DFT results

compound  symmetry  system  theory  remark  result  observed
Ta4Ru5Zn  P4/mmm  neutral H interstitial, 40-atom cell  r²SCAN  -  largest shift of a host atom 0.206 Å  -
tetragonal ScTi2Pt9  P4/mmm, tetragonal  neutral interstitial boron, 24-atom cell, from the pure elements  PET-MAD-S 1.6 (machine-learned potential)  -  formation energy 0.7 eV  -
rhombohedral Zr3VSe8  R-3m, rhombohedral  2D slab, 1 layer  HSE06+D3(BJ)  doubtful: the cells may be in different spin or electronic states, so their differences needn't come from the stated change  calculated band gap 0.4 eV  -
L12 ScGa3  Pm-3m  Zn substituting for Ga, 1 in 24  GGA-PBEsol  -  density of states within about 0.4 eV of the Fermi level 0.339 states/eV per atom  -
Hf2PtSe4Te2  -  antimony dopant on a tellurium site (next to 2 Hf and 1 Pt) in a sheet, 1 in 10  r2SCAN+D3(BJ)  doubtful  work function 4.8 eV  -
alpha-lithium oxide(110)  -  14.6 Å film  HSE  -  mean distance to the nearest neighbour 1.948 Å; distance between the film's outermost nuclei 12.84 Å; shortest distance between two atoms 1.901 Å  -
orthorhombic Ag2Au6Al  Immm, orthorhombic  -  GGA-PBEsol  -  density of states within about 0.4 eV of the Fermi level 0.310 states/eV per atom; highest zone-centre vibration of the computed cell 190.9 cm⁻¹  -
cubic La4PoTe3  Pm-3m, cubic  neutral lanthanum-site vacancy (next to 6 Te), 32-atom cell, from the pure elements  r2SCAN+SOC  doubtful: it includes the strain energy of another functional's geometry  formation energy 1.6 eV  -
monoclinic PdF5  C2/c, monoclinic  -  HISS  -  density of states within about 0.4 eV of the Fermi level 0.411 states/eV per atom  -
InGaNAs  Pmm2  neutral As vacancy, 32-atom cell, from the pure elements  GGA-PBEsol  -  formation energy -0.6 eV  -
BaMgAu2  R-3m  -  BEEF-vdW  doubtful: it includes the strain energy of another functional's geometry  formation energy -0.7 eV/atom  -
bixbyite manganese(III) oxide  Ia-3, cubic  neutral oxygen-site vacancy, 40-atom cell  r²SCAN  -  net spin moment of the cell 64 μB; largest spin moment on one atom 3.750 μB  -
tetragonal TaPt2(001)  I4/mmm, tetragonal  8.4 Å film  GGA-PBEsol  -  work function 5.4 eV  -
monoclinic HfNbNiGe2  C2/m, monoclinic  -  vdW-DF3-opt2  -  density of states within about 0.4 eV of the Fermi level 0.508 states/eV per atom  -
InGaP2  R-3m  (11-20) surface, 8.0 Å film  HSE  -  mean distance to the nearest neighbour 2.317 Å; distance between the film's outermost nuclei 6.804 Å; shortest distance between two atoms 2.176 Å  -
tetragonal ordered YIn0.2Al0.8(110)  P4/mmm, tetragonal  5.1 Å film  r²SCAN  -  surface energy 1.1 J/m2  -
tetragonal SnTe3  P4/mmm, tetragonal  -  GGA-PBEsol  doubtful  mean Fermi velocity 10.03 10⁵ m/s  -
monoclinic ordered InP0.5Sb0.5(010)  Cm, monoclinic  6.6 Å film  DFT-LDA  doubtful: it includes the strain energy of another functional's geometry  surface energy 0.7 J/m2  -
orthorhombic Ag3Pd5  Imm2, orthorhombic  -  EAM (force field)  -  volume 15 Å³/atom  -
magnesium aluminate spinel  Fd-3m, cubic  lutetium dopant on a magnesium site, 1 in 8  PET-OMat-S+D3(BJ) (machine-learned potential)  -  substitution energy -0.4 eV  -
hexagonal TaWSe4  P-6m2, hexagonal  molybdenum dopant on a tungsten site, 1 in 4  r²SCAN  -  density of states within about 0.4 eV of the Fermi level 0.361 states/eV per atom  -
orthorhombic BaIrIn4  Pmma, orthorhombic  -  r²SCAN  -  volume 26 Å³/atom  volume 25.03 Å³/atom (273 K, diffraction)
rhombohedral Ca2SCl2  R-3m, rhombohedral  -  rev-vdW-DF2  -  shear modulus (Hill average) 14.37 GPa; Young's modulus (Hill average) 36.08 GPa; elastic constant C11 68.76 GPa; elastic constant C12 17.32 GPa; elastic constant C13 11.53 GPa  -
orthorhombic TiVO4  Pnc2, orthorhombic  -  DFT-LDA  -  density of states within about 0.4 eV of the Fermi level 0.425 states/eV per atom; spin polarisation near the Fermi level 91.98 %; largest spin moment on one atom 1.043 μB  -
orthorhombic VFe2Sn2Pb  Cmmm, orthorhombic  -  GGA-PBEsol  -  magnetic moment 0.8 μB/atom  -
monoclinic Ba2Cu2HfS5(010)  C2/m, monoclinic  3.9 Å film  HSE  -  calculated smallest direct gap 2.939 eV  -
TiTa2W8  C2/m  (001) surface, 13.7 Å film  r²SCAN  -  work function 3.9 eV  -
MnP-type nickel germanide(110)  -  4.3 Å film  r²SCAN  -  calculated band gap 0.0 eV  -
monoclinic AgPbAsS3  P21/c, monoclinic  -  DFT-LDA  doubtful: it includes the strain energy of another functional's geometry  formation energy -0.3 eV/atom  -
monoclinic Pt5Ge2(001)  C2/c, monoclinic  11.1 Å film  HISS  -  calculated band gap 0.0 eV  -
tetragonal MgScZr  P4/nmm, tetragonal  neutral antisite scandium on the zirconium sublattice, 24-atom cell, from the pure elements  GGA-PBEsol  -  formation energy 0.0 eV  -
orthorhombic Mg3SSe2(100)  Immm, orthorhombic  9.5 Å film  HISS  -  ionization potential 5.7 eV  -